First-principles data

NbMnFe (space group Imma)
functional: r²SCAN
V/N: 12.7 Å³/atom

Zn5S3Se2 (space group I-4m2)
functional: PET-OMat-S (machine-learned potential)
V/N: 21.5 Å³/atom

Ga3AlP3Sb (space group Amm2)
functional: vdW-DF2
V/N: 25.0 Å³/atom

RuPt (space group P4/mmm)
functional: MS-PBEl
V/N: 14.1 Å³/atom

Co4Nb3V (space group I4/mmm)
functional: SOGGA
V/N: 12.9 Å³/atom

ZrNbW2Ge2 (space group P4mm)
functional: r²SCAN
V/N: 17.1 Å³/atom

magnesium telluride (MgTe) (space group P42/mnm)
functional: SCAN+rVV10
V/N: 34.7 Å³/atom
measured: MgTe (P63mc): volume = 33.00 Å³/atom (diffraction)

MgCdZn2S4 (space group I-4)
functional: mBEEF
V/N: 22.0 Å³/atom

ZrHfMo (space group P3m1)
functional: PET-OMAD-S (machine-learned potential)
V/N: 19.0 Å³/atom

Fe3GeAl2 (space group P4/mmm)
functional: HSE06
remark: doubtful: the cell isn't fully relaxed
V/N: 13.0 Å³/atom

Ti2PtN (space group R-3m)
functional: HSE06
V/N: 12.5 Å³/atom

Co2Sn3Pb (space group Fmm2), at 4 GPa
functional: PET-OMat-S (machine-learned potential)
V/N: 18.5 Å³/atom

Zn4OTe3 (space group P-43m)
functional: vdW-DF3-opt2
V/N: 23.4 Å³/atom

Y4Cu3Ir (space group Im-3m)
functional: PET-OMAD-S (machine-learned potential)
V/N: 19.8 Å³/atom

Ta2ZrTiN4 (space group Cmmm)
functional: PBEsol
V/N: 10.5 Å³/atom

BeAgVO4 (space group I-4)
functional: r²SCAN-L
V/N: 13.0 Å³/atom

MgZr3N (space group Pmmm)
functional: PET-OMAD-S (machine-learned potential)
V/N: 18.5 Å³/atom

Ba2LiAuAs2 (space group P-6m2), +2% isotropic strain within the (10-10) plane
functional: HSE06
V/N: 28.1 Å³/atom

CuInTe2 (space group I-42d)
functional: PET-OMAD-S (machine-learned potential)
V/N: 29.7 Å³/atom
measured: volume = 29.33 Å³/atom (diffraction)

Ga2AlPN2 (space group Imm2)
functional: PBEsol
V/N: 13.7 Å³/atom

Ba2GaAl (space group R3m)
functional: HISS
V/N: 40.8 Å³/atom

anticotunnite lithium oxide, -1% uniaxial strain parallel to [010]
functional: PET-OMat-S (machine-learned potential)
V/N: 7.8 Å³/atom
measured: unstrained Li2O (Fm-3m): volume = 8.19 Å³/atom (diffraction)

LiTaPtZn (space group F-43m)
functional: PBEsol
V/N: 14.2 Å³/atom

CdBe3SeTe3 (space group R3m), at 2 GPa
functional: PET-OMAD-S (machine-learned potential)
V/N: 22.7 Å³/atom